Simulation summary

According to PBE, a (100)-oriented surface of ordered InAs0.5Sb0.5 (Pmn21, orthorhombic) (9.1 Å thick layer) has a surface energy per unit area of 0.37 J m⁻².

According to PBEsol, a (010)-oriented surface of ordered NbAs0.5P0.5 (Pc, monoclinic) (14.5 Å thick layer) (remark: doubtful: it includes the strain energy of another functional's geometry) has a surface energy per unit area of 2.16 J m⁻².

According to LDA, a sheet of TaMoSe4 (Cm) (1 layer) (remark: doubtful: it includes the strain energy of another functional's geometry) has an E_form of -0.70 eV per atom.

According to PBEsol, gold (Au) has a mean atomic volume of 17.0 Å3/atom. In experiments on it, the volume is 16.96 Å³/atom (diffraction).

According to PBEsol, the (11-20) surface of Al4P3Sb (R3m) (9.9 Å film) has an E_vac − E_VBM of 4.99 eV.

According to MACE-MPA-0+D3(BJ) (machine-learned potential), the neutral magnesium vacancy (V_Mg) in normal spinel magnesium orthostannate (relative to the pure elements, supercell of 28 atoms) has a ΔEf of 9.00 eV.

At the PBE+D3(BJ) level, hafnium ditelluride (HfTe2) (C2/m, monoclinic) shows a mean atomic volume of 28.6 Å3/atom.

At the PBEsol level, a copper dopant on a nickel site (Cu_Ni) (site 1 of 3) in cobalt nickel silicide CoNi3Si4 (Pm, monoclinic) (1 in every 12 substituted) shows a cell parameter a of 5.132 angstrom, a b of 3.275 angstrom, a lattice parameter c of 5.602 angstrom, a ⟨dNN⟩ (dopant site, 10-fold coordination) of 2.483 angstrom and an atomic volume change ΔΩ/Ω0 of 0.521 %.

According to PBE, a (001)-oriented surface of ordered Mg0.5Zn0.5O (I41/amd, tetragonal) (8.6 Å thick layer) has a mean nearest-neighbour (NN) spacing of 2.122 angstrom, a slab thickness d between the centres of the outermost atoms of 6.599 angstrom and a minimum interatomic distance of 2.091 angstrom.

At the PBE0@PBE level, a 2D form of tin disulfide (SnS2) shows a CBM depth below vacuum of 4.67 eV.

According to PBE, In substituting for Sn (3-fold site) in Sn2CGe (R3m) (1 in 14) (remark: doubtful: it includes the strain energy of another functional's geometry) has a ΔE_sub of -0.55 eV.

At the PBEsol level, Ge substituting for As (site 1 of 4) in Ga3PAs2 (Cm) (1 in 8) shows a cell parameter a of 20.65 angstrom, a b of 3.938 angstrom, a lattice parameter c of 6.817 angstrom, a ⟨dNN⟩ (dopant site, 4-fold coordination) of 2.423 angstrom and an atomic volume change ΔΩ/Ω0 of 0.064 %.

According to PBE, Sb substituting for Zr in BaSrHfZrO6 (I-4) (1 in 4) has a theoretical largest gap near EF of 2.111 eV and a theoretical HOMO-LUMO gap of 0.000 eV.

At the rev-vdW-DF2 level, a tungsten dopant on a vanadium site (W_V) in cobalt vanadium telluride CoVTe4 (P-6m2, hexagonal) (1 in every 4 substituted) shows an electronic DOS in a window of about ±0.4 eV centered on the Fermi energy of 0.685 states/eV per atom, a spin polarization P close to the Fermi level of -9.51 %, a total spin magnetic moment of the cell of 1.635 μ_B and a largest local spin magnetic moment μ_spin of 0.541 μ_B.

At the PBE level, ordered Al0.6Ga0.4As0.6Sb0.4 (R3m, rhombohedral) shows a mass density of 4.377 g/cm3, a mean nearest-neighbour (NN) spacing of 2.526 angstrom, a cell parameter a of 4.193 angstrom, a lattice parameter c of 51.47 angstrom, an average distance d_avg from Ga to the 4 nearest atoms of 2.560 angstrom and an average distance d_avg from Al to the 4 nearest atoms of 2.579 angstrom.

According to PBE+D4, a sheet of Sb2Se2Te (R-3m) (1 layer) has a theoretical energy gap of 0.85 eV.